HfN3Zr2 (space group P-6m2) (lattice fixed to that of HfNb2N3) was studied in r²SCAN, where its intrinsic resistivity at 300 K equals 16 μΩ·cm. When unstrained AlCTa2 (P63/mmc) is measured, the resistivity is 23 μΩ cm (273 K). Within r²SCAN, AlCTa2 (space group R3m) (lattice fixed to that of V2AlC) is found to have an intrinsic resistivity at 300 K of 8 μΩ·cm. Within GGA-PBEsol, Al2B6Zn (space group P6/mmm) (lattice fixed to that of MgAl2B6) is found to have an intrinsic resistivity at 300 K of 4 μΩ·cm. Ti2TaAlC2 (space group P63mc) was studied in GGA-PBEsol, where its intrinsic resistivity at 300 K equals 29 μΩ·cm. Within GGA-PBEsol, CuLaPtY (space group Amm2) is found to have an intrinsic resistivity at 300 K of 33 μΩ·cm. Mo3W5 (space group Cmmm) (lattice fixed to that of Ta3W5) was studied in r²SCAN, where its intrinsic resistivity at 300 K equals 7 μΩ·cm. Within GGA-PBEsol, NiSi2Y (space group R-3m) is found to have an intrinsic resistivity at 300 K of 14 μΩ·cm. Within r²SCAN, NPdV2 (space group P63/mmc) is found to have an intrinsic resistivity at 300 K of 21 μΩ·cm. CSSc2 (space group R-3m) was studied in GGA-PBEsol (remark: doubtful), where its intrinsic resistivity at 300 K equals 38 μΩ·cm. Within GGA-PBEsol, Ge2HfNi2Pd (space group P4mm) (+2% isotropic strain within the (001) plane) is found to have an intrinsic resistivity at 300 K of 61 μΩ·cm. AgZn2Zr3 (space group P4mm) was studied in r²SCAN, where its intrinsic resistivity at 300 K equals 45 μΩ·cm. Within GGA-PBEsol, B2LaMo2N2Y (space group P4mm) is found to have an intrinsic resistivity at 300 K of 15 μΩ·cm. Within r²SCAN, Al3Cu3NbTa (space group P4mm) is found to have an intrinsic resistivity at 300 K of 38 μΩ·cm. Within GGA-PBEsol, Pt3Cu (space group P63/mmc) is found to have an intrinsic resistivity at 300 K of 12 μΩ·cm. CHfSbTi (space group P63mc) was studied in r²SCAN, where its intrinsic resistivity at 300 K equals 28 μΩ·cm. Within r²SCAN, CN3V4 (space group P2/m) is found to have an intrinsic resistivity at 300 K of 37 μΩ·cm. IrLaNi (space group P-6m2) was studied in GGA-PBEsol (remark: doubtful), where its intrinsic resistivity at 300 K equals 39 μΩ·cm. Within r²SCAN, BaCuInZn (space group R3m) (lattice fixed to that of BaPtZnIn) is found to have an intrinsic resistivity at 300 K of 42 μΩ·cm. NV2Zn (space group P63/mmc) was studied in GGA-PBEsol, where its intrinsic resistivity at 300 K equals 29 μΩ·cm. AsP2Ta3 (space group P-6m2) was studied in r²SCAN (remark: doubtful), where its intrinsic resistivity at 300 K equals 23 μΩ·cm. Ag3Ir (space group Cmmm) (lattice fixed to that of IrRh3) was studied in r²SCAN, where its intrinsic resistivity at 300 K equals 6 μΩ·cm. NbTa2W4 (space group R-3m) was studied in r²SCAN, where its intrinsic resistivity at 300 K equals 7 μΩ·cm. HMo2 (space group I41/amd) was studied in GGA-PBEsol (remark: doubtful), where its intrinsic resistivity at 300 K equals 87 μΩ·cm. Within GGA-PBEsol, RuTaW (space group Amm2) is found to have an intrinsic resistivity at 300 K of 56 μΩ·cm. When AlCV2 (P63/mmc) is measured, the resistivity is 80 μΩ cm (polycrystal, 295 K, four-probe). Within GGA-PBEsol, AlCV2 (space group R3m) is found to have an intrinsic resistivity at 300 K of 16 μΩ·cm. C3Ta5V (space group P3m1) was studied in r²SCAN, where its intrinsic resistivity at 300 K equals 22 μΩ·cm. Within r²SCAN, NbRh7 (space group Fm-3m) is found to have an intrinsic resistivity at 300 K of 10 μΩ·cm. Within GGA-PBEsol, CN3Ta3Ti (space group Pm) is found to have an intrinsic resistivity at 300 K of 32 μΩ·cm. Within r²SCAN, CuMg2Pt (space group Fm-3m) is found to have an intrinsic resistivity at 300 K of 6 μΩ·cm. CaLaAuIn (space group F-43m) was studied in r²SCAN, where its intrinsic resistivity at 300 K equals 53 μΩ·cm. ScZr3 (space group P4/mmm) was studied in r²SCAN (remark: doubtful), where its intrinsic resistivity at 300 K equals 106 μΩ·cm. NbPtRhRu (space group Pmmm) (lattice fixed to that of MoRuRhPt) was studied in r²SCAN, where its intrinsic resistivity at 300 K equals 8 μΩ·cm.